First-principles data

Q: What does r2SCAN give for potassium thallium indium antimonide (K2TlInSb2) (Cm)?
A: The volume per atom is 37.3 Å3/atom.

Q: What does r2SCAN+D3(BJ) give for C12H8AgN5O3 (C2) (pressurized to 4 GPa)?
A: The cell length a is 26.33 Å, the length of lattice vector b is 6.100 Å, the lattice constant c is 3.309 Å, the density is 2.383 g cm⁻³, the nearest-neighbor distance averaged over all atoms is 1.190 Å and the minimum first-shell distance around H is 1.076 Å.

Q: What does HSE06 give for intermetallic Ta3Cr2Mo4 (P-3m1) (remark: doubtful: the reference from which the result counts may be unsound)?
A: The enthalpy of formation is 0.27 eV per atom.

Task: estimate the optB86b-vdW result for copper indium tin antimonide (Cu6In2SnSb) (Pmm2) (using the Ni6In2SnSb cell parameters).
Answer: electronic density of states near the Fermi level (within about 0.2 eV) 0.291 states/eV per atom

Task: estimate the LDA result for beta′-MoO3.
Answer: calculated band gap Eg 1.49 eV
As measured, MoO3 (Pnma) has an optical gap of 3.05 eV.

Task: estimate the PBEsol+DMFT result for intermetallic LaMnTiSn2 (I-4m2).
Answer: largest paramagnetic-state d-shell local moment at long times 3.135 Bohr magnetons and instantaneous d-shell moment (maximum over sites) 3.392 Bohr magnetons

Task: estimate the PBEsol result for B2Al2P3Sb (Cm) (remark: doubtful).
Answer: ε(0) 11.9

Q: What does HSE06 give for Mg3Hg2SeTe4 (R3m) (+2% (0001) biaxial strain)?
A: The calculated direct band gap is 1.132 eV, the strain energy is 6.113 meV per atom and the ⟨σ∥⟩ (tension positive) is 1.472 GPa.

Task: estimate the LDA result for SnWS3Se (R3m).
Answer: electronic density of states near the Fermi level (within about 0.2 eV) 0.086 states/eV per atom

Task: estimate the r2SCAN result for bismuth ruthenium titanium oxide (Bi2RuTiO6) (C2/m) (pressurized to 12 GPa).
Answer: cell length a 5.748 Å, length of lattice vector b 5.374 Å, lattice constant c 7.657 Å, density 9.341 g cm⁻³, nearest-neighbor distance averaged over all atoms 2.012 Å and minimum first-shell distance around O 1.888 Å

Q: What does mBEEF give for La5V2O12 (C2/m) (spins ferromagnetic)?
A: The maximum local spin moment is 0.574 Bohr magnetons.

Q: What does HSEsol give for niobium molybdenum chromium carbide (NbMoCr3C2) (Cm) (-2% [001] uniaxial strain) (remark: doubtful: the average over energy may be far from the value at the Fermi level itself, and can even change the other way)?
A: The electronic density of states near the Fermi level (within about 0.2 eV) is 0.404 states/eV per atom.

Task: estimate the rMS-RPBEl result for U2Ru2Ga (P4/mbm).
Answer: electronic density of states near the Fermi level (within about 0.2 eV) 1.489 states/eV per atom

Q: What does SevenNet-0 (machine-learned potential) give for Ti2Cu2Co2ZnAl (P-4m2)?
A: The enthalpy of formation is -0.38 eV per atom.

Q: What does r2SCAN give for MnCo4Pd (P3m1)?
A: The electronic density of states near the Fermi level (within about 0.2 eV) is 0.596 states/eV per atom, the spin polarization ratio near the Fermi energy is -56.31 % and the maximum local spin moment is 3.483 Bohr magnetons.

Task: estimate the LDA result for WMo2Se6 (P-6m2) (+3% biaxial strain in the (0001) plane, other dimensions held).
Answer: calculated direct band gap 1.083 eV

Q: What does r2SCAN+SOC give for intermetallic TiAuAl (P6_3/mmc)?
A: The electronic density of states near the Fermi level (within about 0.2 eV) is 0.851 states/eV per atom.

Q: What does HSE06 give for double perovskite Ba2LuRuO6 (initial space group R-3) (remark: not the ground state)?
A: The volume per atom is 14.2 Å3/atom.
Measurements on it find a volume of 14.15 Å³/atom (diffraction).

Q: What does HSE06 give for intermetallic CoIn2 (Fddd)?
A: The volume per atom is 17.9 Å3/atom.
As measured, it has a volume of 18.46 Å³/atom (diffraction).

Q: What does PBEsol give for lanthanum zinc cadmium arsenide (La4ZnCdAs8) (I-42m) (+0.5% [100] uniaxial strain)?
A: The electronic density of states near the Fermi level (within about 0.4 eV) is 0.269 states/eV per atom, the strain energy is 0.240 meV per atom and the uniaxial normal stress (compression negative) is 0.641 GPa.

Task: estimate the PET-OMat-S (machine-learned potential) result for zeta-Fe2N.
Answer: volume per atom 9.2 Å3/atom
Measurements on Fe2N (P-31m) find a volume of 9.75 Å³/atom (diffraction).

Task: estimate the r2SCAN result for intermetallic Hf4Ir3Au (Pm).
Answer: calculated band gap Eg 0.00 eV

Q: What does PBEsol give for MgCdHg2Se4 (P3m1)?
A: The volume per atom is 28.1 Å3/atom.

Task: estimate the PBEsol result for magnesium tin chloride (MgSnCl6) (R-3).
Answer: compression modulus 27 GPa

Q: What does r2SCAN+D3(BJ) give for C2N2Te2 (P212121) (at 2 GPa)?
A: The calculated direct band gap is 2.219 eV.

Task: estimate the r2SCAN result for CdHg7S5Se3 (P3m1).
Answer: density 7.258 g cm⁻³, nearest-neighbor distance averaged over all atoms 2.586 Å, cell length a 4.260 Å, lattice constant c 27.86 Å and average distance from the Hg site to its 4 nearest neighbors 2.617 Å

Q: What does MACE-MPA-0 (machine-learned potential) give for strontium lanthanum niobium oxide (SrLa2Nb2O9) (I4/mmm)?
A: The enthalpy of formation is -3.18 eV per atom.

Task: estimate the PBEsol result for Ga2Si2S5O (Cm).
Answer: enthalpy of formation -0.77 eV per atom

Q: What does r2SCAN give for LuZrBi (P4/nmm)?
A: The compression modulus is 81 GPa.

Task: estimate the HSE12s result for Cu3Au-type Pt3Sn (+2% [111] uniaxial strain).
Answer: calculated band gap Eg 0.00 eV

Task: estimate the GW (G0W0 from r2SCAN) result for antifluorite K2ReCl6 (Fm-3m) (+3% strain along [001], no Poisson relaxation) (remark: not the ground state).
Answer: calculated band gap Eg 3.81 eV

Task: estimate the PET-MAD-S 1.6 (machine-learned potential) result for intermetallic Na2Cu2CaBi2 (R-3m).
Answer: second-order elastic constant C44 19.31 GPa, Poisson's ratio νH in the Hill approximation 0.221, polycrystalline longitudinal elastic wave velocity vl 3.295 km/s, vt (polycrystal) 1.973 km/s and Debye temperature from elastic wave velocities 222.7 K